DFT results

According to DFT (PBEsol), zinc-blende SiGe [F-43m] (remark: without LO-TO splitting) has a highest-frequency Γ mode without LO–TO splitting of 406 cm⁻¹. Experimentally, Si0.5Ge0.5 (diamond-type random alloy, Fd-3m) has a highest zone-centre phonon of 490 cm⁻¹ (film, 300 K, Raman scattering).

At the DFT (PBEsol) level, rhombohedral La2VNiO6 [R-3] (remark: not the ground state; without LO-TO splitting) shows a highest-frequency Γ mode without LO–TO splitting of 614 cm⁻¹.

At the hybrid DFT (HSE06) level, monoclinic Hg3ZnSe3Te [Pm] shows a cell volume per atom of 29 Å³/atom.

According to r²SCAN+D4, monoclinic In3AlS6 [Cm] has a theoretical smallest direct gap of 1.314 eV.